Simulation summary

- tetragonal Hf<sub>5</sub>CoSi<sub>4</sub> [P4/mnc, no. 128]: DFT (r2SCAN) maximum local magnetic moment 1.81 μB, μ_0M_s 0.14 T, Fermi-level spin polarization magnitude 5 %, ferromagnetic stabilization energy relative to the lowest competing magnetic order 8 meV per magnetic atom
- Pr2MgIrO6 [P21/c]: DFT (r2SCAN) ΔE<sub>f</sub> -2.71 eV atom⁻¹
- tetragonal CsRbCr<sub>2</sub>Br<sub>6</sub> [P4/mmm, no. 123]: r2SCAN+rVV10 cell volume per atom 29.1 Å^3/atom
- KNaCd3O4 [Cm, monoclinic]: DD-r2SCANH with spin-orbit coupling smallest vertical gap relative to the band gap E<sub>g</sub>, both from DD-r2SCANH 0.00 eV
- 3R-silver nickel oxide: r2SCAN+U maximum local magnetic moment 1.26 μB, μ_0M_s 0.25 T, Fermi-level spin polarization magnitude 100 % [experimental value: AgNiO2 (2H delafossite, charge-ordered tripled cell, P6322): ordered moment 1.552 μB (for Ni, 4 K, neutron powder diffraction)]
- rhombohedral Rb<sub>2</sub>K<sub>2</sub>BeP<sub>2</sub> [R-3m, no. 166]: HSEsol calculated direct band gap 1.74 eV, mass density 2.29 g/cm³, energy relative to competing phases 0 meV per atom
- hexagonal SrPt<sub>2</sub> [P6/mmm, no. 191]: DFT (PBE) ΔE<sub>f</sub> -0.76 eV atom⁻¹
- cubic Sm<sub>2</sub>RhPd<sub>3</sub>In<sub>2</sub> [Pn-3m, no. 224]: DFT (PBE) K<sub>0</sub> 102 GPa
- hexagonal LiOs<sub>2</sub>B [P6<sub>3</sub>/mmc, no. 194]: DFT (r2SCAN) cell volume per atom 12.3 Å^3/atom
- tetragonal MnOsO<sub>4</sub> [I4<sub>1</sub>md, no. 109]: r2SCAN+U ΔE<sub>f</sub> -1.56 eV atom⁻¹
- LiTaO3 [Pnna]: hybrid DFT (HSE06) calculated direct band gap 4.72 eV [experimental value: LiTaO3 (R3c): smallest direct gap 4.9 eV (298 K)]
- tetragonal EuIr<sub>4</sub>Si<sub>3</sub> [P4/mmm, no. 123]: DFT (PBE) shear modulus 88.3 GPa, Young's modulus (Y) 226 GPa
- PaPtGa [P-62m]: DFT (PBEsol) cell volume per atom 19.2 Å^3/atom
- NiSeS [P2/m]: DFT (r2SCAN) maximum local magnetic moment 1.26 μB, μ_0M_s 0.00 T, Fermi-level spin polarization magnitude 0.0 %, ferromagnetic stabilization energy relative to the lowest competing magnetic order -126 meV per magnetic atom
- orthorhombic MnNbBr<sub>6</sub> [Pnnm, no. 58]: r2SCAN+U+rVV10 (remark: the magnetic order is undecided) magnetization M 0.50 μB per atom
- SrNiHf2O6 [C2/m, monoclinic]: r2SCAN+U (remark: the magnetic order is undecided) maximum local magnetic moment 1.69 μB, μ_0M_s 0.15 T, ferromagnetic stabilization energy relative to the lowest competing magnetic order 0.0 meV per magnetic atom
- FeU2N2 [I4/mmm, tetragonal]: DFT (r2SCAN) mass density 12.82 g/cm³, energy relative to competing phases 83 meV per atom, crystal binding energy relative to isolated atoms 6.16 eV atom⁻¹, electronic DOS g(E<sub>F</sub>) 1.08 per eV per atom
- triclinic Rb<sub>3</sub>As<sub>7</sub> [P-1, no. 2]: DD-RSH-CAM with spin-orbit coupling calculated band gap 2.66 eV
- tetragonal TaPt<sub>2</sub> [I4/mmm, no. 139]: DFT (r2SCAN) magnetization M 0.00 μB per atom
- K2NaMoF6 [Fm-3m]: r2SCAN+U ΔE<sub>f</sub> -3.01 eV atom⁻¹
- Ba2NiRuO6 [C2/m, monoclinic]: r2SCAN+U magnetization M 0.00 μB per atom
- HgCN2 [P21/c]: r2SCAN+rVV10 magnetization M 0.00 μB per atom
- Cs2CuIrBr6 [Fm-3m]: hybrid DFT (HSE06) calculated direct band gap 1.39 eV
- BeCl2 [I-43m]: DD-RSH-CAM calculated band gap 10.58 eV